trigonal CdHg3Zn2O6 (P3m1, no. 156), at 6 GPa by r²SCAN → volume 14.4 Å³/atom
orthorhombic aluminum arsenide (Cmcm, no. 63) by PBEsol → volume 18.1 Å³/atom; vs lab value: AlAs (F-43m): volume 22.67 Å³/atom (diffraction)
InGa6ScN8 (P-42m) by GFN1-xTB (tight binding) → volume 12.8 Å³/atom
spinel nickel cobalt sulfide, -3.6% biaxial strain in the (110) plane by PBEsol → volume 13.3 Å³/atom
Pb3CGe2 (P3m1) by PET-OMat-S (machine-learned potential) → volume 28.7 Å³/atom
monoclinic ZrPtSe4 (P2/m, no. 10), +3% uniaxial strain along [100] by PBE+D3(BJ) → volume 22.7 Å³/atom
Pb2ZrSnO6 (Pmm2) by MACE-MPA-0 (machine-learned potential) → volume 14.7 Å³/atom
rhombohedral ordered HgS0.6Se0.4 (R3m, no. 160), +2% biaxial strain in the (0001) plane by Stillinger-Weber (force field) → volume 26.8 Å³/atom